Simulation summary

formula  space group  case  expt.  method  remark  result
silver orthosilicate  P4_2/n  -  -  DFT-HSE06  -  calculated least direct gap 2.41 eV
Y3Sb2Te  I4/mmm  -  -  DFT-r2SCAN  -  formation energy -1.5 eV/atom
ε-tantalum mononitride  P-62m  -  linear thermal expansion coefficient = 3.2 10⁻⁶/K (ε, hexagonal)  DFT-r2SCAN  -  share of the positive part of the expansion at 300 K that modes with a negative Grüneisen parameter cancel, by r2SCAN 0.00 %; mean linear thermal expansion at 300 K in the full quasi-harmonic approximation by r2SCAN 4.2 10⁻⁶/K
AgZn2BO4  I-42m  -  -  DFT-r2SCAN  -  net magnetic moment 0.0 μB/atom
Li2Sr3Nb4O13  I4/mmm  -  -  DFT-r2SCAN  -  least plasma energy over polarisations 0.08 eV; ratio of the second-greatest to the greatest of the three principal plasma energies 1; share of sunlight that a flat surface absorbs 57 %; transmittance of daylight through a film 10 nm thick 99 %; plasmonic quality −ε1/ε2 at 633 nm 0.00; reflectance at 633 nm 1 %
Ag3ZnIn  P-1  (11-2) surface  -  DFT-r2SCAN  -  work function 4.3 eV
ordered ZnTe0.2Se0.8  I-4  -  -  r²SCAN+rVV10  -  formation energy -0.8 eV/atom
Ag2Al2SeS3  C2  -  -  B3LYP  -  net magnetic moment 0.0 μB/atom
1T-tin(IV) sulfide  -  -  SnS2 (P-3m1): thermal conductivity = 3.45 W/(m K) (nanostructure, 16 nm, in the basal plane, 295 K, microfabricated thermoelectric measurement platform)  Boltzmann equation in r²SCAN+rVV10  -  share of the lattice thermal conductivity that is tunnelling between modes at 300 K by the Boltzmann equation in r2SCAN 0.75 %; ratio of the best direction's lattice thermal conductivity to the worst's at 300 K by the Boltzmann equation in r2SCAN 6.95; lattice thermal conductivity in its worst direction at 300 K by the Boltzmann equation in r2SCAN 2.32 W/(m K); mean width of the phonons, as a share of their frequency, at 300 K by the Boltzmann equation in r2SCAN 1.90 %; mean lattice thermal conductivity at 300 K by the Boltzmann equation in r2SCAN 11.54 W/(m K)
BiScS3  Pnma  temperature: 600, bands: hse06, carriers: holes, doping: 19  -  perturbation theory (r²SCAN)  -  electronic permittivity, as AMSET was given it 8.4
SrFeTeO6  C2  -  -  DFT-r2SCAN  without LO-TO splitting  highest zone-center phonon frequency 718 cm-1
Sc2GaC  P63/mmc  -  -  DFT-r2SCAN  -  root-mean-square Fermi velocity 3.79 10⁵ m/s; plasma frequency along a 4.49 eV; plasma frequency along b 4.49 eV; plasma frequency along c 0.67 eV
gallium(III) phosphide  -  -  highest zone-centre phonon = 365 cm⁻¹ (zincblende, quoted experimental phonon frequency)  r²SCANh  without LO-TO splitting  highest zone-center phonon frequency 364 cm-1
K2CoO2  P2_1/c  -  -  Meep, on r²SCAN+U with the gap of HSE06  -  wire-grid extinction ratio at 365 nm 0.0 dB; wire-grid transmittance at 365 nm 96 %
Ir5Ge7  I4mm  -  -  DFT-r2SCAN  -  bulk modulus 188 GPa
BaAu3Si  P4/nmm  -  -  DFT-r2SCAN  -  net magnetic moment 0.0 μB/atom
tolovkite (IrSbS)  P2_13  -  -  DFT-HSE06  -  calculated least direct gap 2.33 eV
Mg5In3  Cmmm  -  -  optB86b-vdW  -  density 4.26 g/cm³; energy above competing phases 0 meV/atom; states at Fermi level 0.40 per eV per atom
HgSn2As2  R-3m  (0001) face  -  r²SCAN+rVV10  -  work function 5.1 eV
AgCu2SbS4  I-42m  (112) surface  -  DFT-r2SCAN  -  surface energy 0.3 J/m2
Cu2MgSiSe4  Pmn21  -  density = 4.676 g/cm³ (orthorhombic, single crystal, calculated from X-ray cell)  DFT-r2SCAN  -  density 4.68 g/cm³; energy above competing phases 14 meV/atom; cohesive energy 3.68 eV/atom
cadmium thiogermanate  Cc  -  -  phonons at Γ and the response to a field (r²SCAN)  -  static permittivity, as AMSET was given it 10.9; polar phonon's effective energy 24 meV
CuAlGeS4  I-4  gap: own, wavelength: 193, thickness: 500  -  r²SCAN with independent particles and r²SCAN's gap, where absorption reaches 1 per μm  by direct transitions alone, 0.26 eV above the indirect gap  photon energy at which absorption reaches 1 per μm 2.32 eV
chromatite (calcium chromate(VI))  -  -  -  r²SCAN+U  without LO-TO splitting  highest zone-center phonon frequency 944 cm-1